## InAuPd2 in Fm-3m
r2SCAN results
volume: 16.8 A^3/atom

## NiPtSi2 in Pmn21, at a pressure of 6 GPa
PBEsol results
volume: 13.0 A^3/atom

## GaRuZrMg in F-43m
SevenNet-l3i5 (machine-learned potential) results
volume: 17.3 A^3/atom

## enargite-type copper(I) tetrathiophosphate
PBEsol results
volume: 16.9 A^3/atom
experimental value: volume 17.52 Å³/atom (diffraction)

## Mo2SSe2Te in P3m1
PET-OMAD-S+D3(BJ) (machine-learned potential) results
volume: 19.0 A^3/atom

## Zn2SSe in R3m
PET-OMat-S+D3(BJ) (machine-learned potential) results
volume: 21.0 A^3/atom

## Zr3Hf2O10 in I4/mmm, (001)-plane biaxial strain: +1.5%
PBE results
volume: 11.3 A^3/atom

## GaInAsSb in Pmm2
PBEsol results
volume: 28.4 A^3/atom

## Al2In3BN6 in P3m1
r2SCAN results
volume: 12.3 A^3/atom

## Hg4MgS5 in I-4m2
PET-OMat-S (machine-learned potential) results
volume: 26.1 A^3/atom

## TaNb3As2P2 in Cm, +1% biaxial strain in the (001) plane
MACE-MPA-0 (machine-learned potential) results
volume: 16.7 A^3/atom

## Ti6ZrN7 in C2/m, (001)-plane biaxial strain: -1.6%
r2SCAN results
volume: 9.7 A^3/atom